Simulation summary

[DFT-PBEsol] SbInTe₂ (R-3m): modulus of rigidity (Hill average) = 22.75 GPa, E_Hill = 57.50 GPa, C11 = 73.11 GPa, C12 = 21.12 GPa, C13 = 32.31 GPa, C33 = 49.39 GPa
[r²SCAN0] BiZnRbF₆ (P312): computed band gap = 6.89 eV
[DFT (LDA)] magnesite (magnesium carbonate): volume = 8.9 Å³/atom [experiment: volume = 9.32 Å³/atom (diffraction)]
[DFT-PBEsol] Be₅CdS₅Se (P3m1): m_h* (harmonic average over directions) = 0.652 m₀, modulus of rigidity (Hill average) = 47.79 GPa, E_Hill = 120.5 GPa, C11 = 147.1 GPa, C12 = 50.48 GPa